compound	symmetry	case	experiment	theory	remark	result
gray tin (Sn)	-	-	-	LDA (VWN)	doubtful	electronic density of states near the Fermi level (within about 0.2 eV) 0.079 states/eV per atom
fluorite-type PtAl2	Fm-3m	+4.5% biaxial strain in the (110) plane, other dimensions held	-	PBEsol	-	electronic density of states near the Fermi level (within about 0.2 eV) 0.415 states/eV per atom; avg. Fermi velocity v_F 9.544 10⁵ m/s; Drude plasma energy ħω_p averaged over directions 7.681 eV; ρ × λ (directional average) 8.604 10⁻¹⁶ Ω m²; average in-plane normal stress (+ tensile, − compressive) 11.02 GPa
Pd2CuSb (palladium copper antimonide)	#156	-	-	r2SCAN	-	electronic density of states near the Fermi level (within about 0.2 eV) 0.391 states/eV per atom; avg. Fermi velocity v_F 5.442 10⁵ m/s; Drude plasma energy ħω_p averaged over directions 4.909 eV; intraband plasma frequency ω_p (E ∥ ab) 5.317 eV; ħω_p,c 3.967 eV; ρ × λ (directional average) 14.02 10⁻¹⁶ Ω m²
face-centered cubic Pt	-	-	-	LDA	-	electronic density of states near the Fermi level (within about 0.2 eV) 1.737 states/eV per atom; avg. Fermi velocity v_F 4.408 10⁵ m/s
rhombohedral Sb	R-3m	+1% biaxial strain in the (0001) plane	-	r2SCAN	doubtful	electronic density of states near the Fermi level (within about 0.2 eV) 0.076 states/eV per atom
Nb2CSn MAX phase	-	-	-	LDA	-	electronic density of states near the Fermi level (within about 0.2 eV) 0.426 states/eV per atom
AuGa2	Fm-3m	-	-	r2SCAN	-	electronic density of states near the Fermi level (within about 0.2 eV) 0.292 states/eV per atom; avg. Fermi velocity v_F 11.58 10⁵ m/s; Hill shear modulus 18.43 GPa; modulus of elasticity (Hill average) 51.59 GPa; c11 99.96 GPa; c12 78.19 GPa
ZrTaC2	P-6m2	on the lattice of ZrWC2	-	PBEsol	-	electronic density of states near the Fermi level (within about 0.2 eV) 0.523 states/eV per atom; avg. Fermi velocity v_F 3.949 10⁵ m/s; Drude plasma energy ħω_p averaged over directions 5.136 eV; intraband plasma frequency ω_p (E ∥ ab) 4.798 eV; ħω_p,c 5.754 eV; ρ × λ (directional average) 9.327 10⁻¹⁶ Ω m²
rock-salt HfN	Fm-3m	at 5 GPa	-	PBE	-	electronic density of states near the Fermi level (within about 0.2 eV) 0.292 states/eV per atom; avg. Fermi velocity v_F 11.36 10⁵ m/s
β-MoB	-	-	-	LDA	-	electronic density of states near the Fermi level (within about 0.2 eV) 0.445 states/eV per atom; avg. Fermi velocity v_F 5.837 10⁵ m/s
rocksalt TiN	#225	at 3 GPa	TiN (Fm-3m) at ambient pressure: plasma energy = 7 eV	RPBE	-	electronic density of states near the Fermi level (within about 0.2 eV) 0.437 states/eV per atom; avg. Fermi velocity v_F 6.837 10⁵ m/s; Drude plasma energy ħω_p averaged over directions 7.562 eV; ρ × λ (directional average) 6.098 10⁻¹⁶ Ω m²
δ′-NbN	#194	at 12 GPa	NbN (Fm-3m): plasma energy = 10.6 eV (film, ellipsometry)	PBEsol	-	electronic density of states near the Fermi level (within about 0.2 eV) 0.193 states/eV per atom; avg. Fermi velocity v_F 4.974 10⁵ m/s; Drude plasma energy ħω_p averaged over directions 3.619 eV; intraband plasma frequency ω_p (E ∥ ab) 3.381 eV; ħω_p,c 4.055 eV; ρ × λ (directional average) 20.00 10⁻¹⁶ Ω m²
TaP2	P6/mmm	-	-	PW91+SOC	-	electronic density of states near the Fermi level (within about 0.2 eV) 0.643 states/eV per atom; avg. Fermi velocity v_F 6.644 10⁵ m/s
ordered Sn0.5Ge0.5	#51	-	-	r2SCAN	doubtful	electronic density of states near the Fermi level (within about 0.2 eV) 0.060 states/eV per atom
hcp Re	-	-	-	PBEsol	-	electronic density of states near the Fermi level (within about 0.2 eV) 0.783 states/eV per atom; Drude plasma energy ħω_p averaged over directions 7.729 eV; intraband plasma frequency ω_p (E ∥ ab) 7.099 eV; ħω_p,c 8.854 eV; ρ × λ (directional average) 5.811 10⁻¹⁶ Ω m²; ρλ perpendicular to the c-axis 6.844 10⁻¹⁶ Ω m²
NbTi3CN3	#99	on the lattice of Ti3HfCN3	-	PBEsol	-	electronic density of states near the Fermi level (within about 0.2 eV) 0.397 states/eV per atom